Calculated properties

With PBEsol, we obtain for a (010) slab of monoclinic ordered HfSi$_{0.5}$Sn$_{0.5}$ (P2$_1$/m) (3.9 Å film) an average nearest-neighbour interatomic distance of 2.714 Å, a distance between the top and bottom atomic planes of the slab of 2.716 Å and a shortest interatomic distance of 2.447 Å.
Calculations on the (11-20) surface of FePd (R-3m) (6.7 Å film) with PBEsol yield a N(E) within ~0.2 eV of E$_F$ of 0.982 states/eV per atom, a spin polarization near E$_F$ of -53.86 % and a highest spin magnetic moment among all atomic sites of 3.063 μ_B.
Calculations on a neutral niobium vacancy (next to 6 Se) in hexagonal NbSSe (P-6m2) (24-atom cell, from the pure elements) with LDA (remark: doubtful: it includes the strain energy of another functional's geometry) yield a defect formation enthalpy ΔH$_f$ of 4.45 eV.
Calculations on a (110) slab of tetragonal ZrTi$_2$N$_3$ (I4/mmm) (4.4 Å film) with LDA yield a workfunction of 2.84 eV.
With PET-MAD-S 1.6+D3(BJ) (machine-learned potential), we obtain for the (010) surface of GaBAl2As2Sb2 (Cm) (8.0 Å film) a surface energy γ of 0.81 J/m2.
With LDA, we obtain for beta-Si3N4 (P63/m) (remark: doubtful: it includes the strain energy of another functional's geometry) a formation enthalpy of -1.40 eV per atom. Experimentally, it has a formation enthalpy of -828 kJ/mol (powder, 298.15 K, fluorine combustion calorimetry).
With PET-OMat-S (machine-learned potential), we obtain for CoAuIn2Al2 (R-3m) a Voigt–Reuss–Hill shear modulus of 32.26 GPa, a VRH-averaged elastic modulus E of 84.04 GPa, an elastic constant C$_{11}$ of 116.7 GPa, an elastic constant C$_{12}$ of 44.89 GPa, an elastic constant C$_{13}$ of 56.09 GPa and an elastic constant C$_{33}$ of 92.77 GPa.
Calculations on trigonal ordered MoS$_{0.25}$SeTe$_{0.75}$ (P3m1) with LDA yield a calculated energy gap between occupied and unoccupied states of 0.000 eV.
Calculations on α-MoO3 (Pnma) with rev-vdW-DF2 yield a volume of 12.8 Å3/atom. Measurements on MoO3 (Pnma) find a volume of 12.68 Å³/atom (293 K, diffraction).
Calculations on a sheet of ScCl3 (R-3) (4 layers) with LDA yield a m$_e$* of 1.75 m₀.
Calculations on a neutral copper vacancy in orthorhombic lithium cuprate (Immm) (25-atom cell, from the pure elements) with PBE (remark: doubtful: it includes the strain energy of another functional's geometry) yield a defect formation enthalpy ΔH$_f$ of 0.83 eV.
With PBE0@PBE, we obtain for the (001) surface of scheelite-type PbWO4 (I41/a) (11.9 Å film) a calculated minimum direct energy gap of 5.027 eV. Measurements on bulk PbWO4 (scheelite, I41/a) find a band gap of 3.9 eV.
With HSE06, we obtain for In2Al2N3P (Cm) a calculated E$_g$ of 0.60 eV.
Calculations on neutral antisite tungsten on the titanium sublattice in cubic TiW (Pm-3m) (32-atom cell, Ti-rich) with MACE-MPA-0 (machine-learned potential) yield a defect formation enthalpy ΔH$_f$ of -1.01 eV.
With PBE, we obtain for a neutral Ge interstitial in PbGe7 (P3m1) (32-atom cell, Ge-rich) a defect formation enthalpy ΔH$_f$ of 0.79 eV.
With SCAN, we obtain for the (110) surface of Cd2Sn3O8 (C2/m) (10.9 Å film) a calculated minimum direct energy gap of 1.446 eV.
Calculations on a sheet of ordered In$_{0.25}$Ga$_{0.75}$Se with PBEsol (remark: doubtful) yield a conduction band minimum below the vacuum level of 4.08 eV.
Calculations on Bi2Te3 (R-3m) with LDA (remark: doubtful: the gap is so narrow that the bands may be crossed or inverted) yield a calculated minimum direct energy gap of 0.118 eV. Measurements on it find a smallest direct gap of 0.18 eV.
Calculations on a (101) slab of β-molybdenum digermanide (I4/mmm) (12.4 Å film) with PET-OMat-S (machine-learned potential) yield a surface energy γ of 1.46 J/m2.
With r2SCAN, we obtain for a boron dopant on a silicon site (site 2 of 2) in orthorhombic ordered Ge$_{0.25}$Si$_{0.75}$O$_2$ (Cmmm) (1 in 6) a calculated largest energy gap near the Fermi level of 4.490 eV and a calculated energy gap between occupied and unoccupied states of 0.000 eV.
With WC, we obtain for a (110) slab of orthorhombic BaGe$_5$ (Imma) (6.3 Å film) a N(E) within ~0.2 eV of E$_F$ of 0.250 states/eV per atom.
With MACE-MPA-0+D3(BJ) (machine-learned potential), we obtain for orthorhombic antimony(III) telluride (Pnma) a min. optical phonon freq. at Γ (imag. as negative) of 10.76 cm⁻¹.
Calculations on a (101) slab of tetragonal BaCu$_2$As$_2$ (I4/mmm) (7.9 Å film) with optB88-vdW yield a workfunction of 4.44 eV.
Calculations on trigonal HfTi$_2$N$_3$ (P-3m1) with PET-MAD-S 1.6 (machine-learned potential) yield an elastic constant C$_{44}$ of 183.6 GPa, a VRH Poisson's ratio of 0.239, a longitudinal acoustic velocity (polycrystalline average) of 7.143 km/s, a polycrystalline transverse sound velocity of 4.182 km/s and a Debye temperature Θ$_D$ from the average sound velocity of 634.8 K.